compound & symmetry & case & lab value & theory & remark & mean atomic volume [Å3/atom] \\
\hline
Ga3AlN4 & P3m1 & +1% biaxial strain in the (0001) plane & - & PBE & - & 12 \\
KCaWNbO6 & F-43m & at 10 GPa & - & PET-OMAD-S (machine-learned potential) & - & 12 \\
Co$_{3}$Mn & Pm$\bar{3}$m & - & - & PBEsol & - & 10 \\
Ni$_{2}$Fe$_{4}$Mo$_{6}$C & Fd$\bar{3}$m & - & - & PBE & - & 13 \\
AuInO & Cmme & 6 GPa & - & r2SCAN & - & 18 \\
MgCd4Te5 & Imm2 & - & - & PBE & - & 36 \\
Mn$_{5}$S$_{8}$ & C2/m & - & - & PBE & - & 17 \\
AlRuBi$_{2}$O$_{6}$ & R$\bar{3}$ & - & - & PBEsol & - & 11 \\
C (carbon) & R$\bar{3}$ & - & C (Fd-3m): volume 5.67 Å³/atom (293 K, diffraction) & AM05 & - & 6 \\
Si$_{5}$C$_{4}$Ge & R3m & - & - & MACE-MPA-0 (machine-learned potential) & doubtful: this method may have relaxed the cell to another structure than the given one & 13 \\
wurtzite gallium arsenide & - & - & GaAs (F-43m): volume 22.59 Å³/atom (diffraction) & MACE-MPA-0 (machine-learned potential) & - & 24 \\
MoN (molybdenum mononitride) & I4/mmm & - & MoN (P63mc): volume 10.01 Å³/atom (diffraction) & PBE+D3(BJ) & - & 11 \\
Ga$_{2}$ThC & R$\bar{3}$m & - & - & MACE-MPA-0 (machine-learned potential) & - & 19 \\
TiZrHfN$_{3}$ & P3m1 & +2% axial strain in the [0001] direction & - & PBEsol & - & 11 \\
L12 PdAu3 & Pm-3m & - & - & EAM (force field) & - & 16 \\
NbMg$_{14}$Na & P$\bar{6}$m2 & (11$\bar{2}$0) biaxial strain, ε = +1.5% & - & PET-OMAD-S (machine-learned potential) & - & 22 \\
PtZrGe & F$\bar{4}$3m & - & PtZrGe (Pnma): volume 16.91 Å³/atom (295 K, diffraction) & r2SCAN & - & 20 \\
ZrCaSi$_{2}$ & Amm2 & - & - & PET-OMat-S (machine-learned potential) & - & 20 \\
VMoTiN$_{3}$ & Imm2 & 3 GPa & - & MACE-MPA-0 (machine-learned potential) & - & 9 \\
In$_2$GaAlO$_6$ & No. 187 & - & - & PBEsol & - & 11 \\
NiCoMo$_{4}$ & R$\bar{3}$m & - & - & PBE & - & 16 \\
InV$_{2}$C & P6$_{3}$/mmc & - & - & SevenNet-l3i5 (machine-learned potential) & - & 13 \\
TlScCs$_{2}$Cl$_{6}$ & Fm$\bar{3}$m & - & - & PBEsol & - & 33 \\
BaZnF4 & R-3m & at 15 GPa & BaZnF4 (Cmc21) at ambient pressure: volume 14.85 Å³/atom (295 K, diffraction) & LDA & - & 12 \\
WMo2N3 & Cmc21 & - & - & r2SCAN & - & 10 \\
TiZrSi$_{2}$ & Cmmm & - & - & LDA & - & 16 \\
InN (indium nitride) & - & - & volume 15.39 Å³/atom (diffraction) & WC & - & 15 \\
PHF$_{2}$ & P2$_{1}$2$_{1}$2$_{1}$ & 1.5 GPa & - & rev-vdW-DF2 & - & 12 \\
Fe2CoNi & Pmma & +1% biaxial strain in the (010) plane & - & SevenNet-l3i5 (machine-learned potential) & - & 11 \\
Sn3S2Se & Immm & - & - & PBE & - & 26 \\
NbTaLi$_{2}$O$_{6}$ & Cm & - & - & PBE & - & 13 \\
wurtzite InSb & P63mc & +0.5% biaxial strain in the (11-20) plane & unstrained InSb (F-43m): volume 33.98 Å³/atom (diffraction) & PBE & - & 37 \\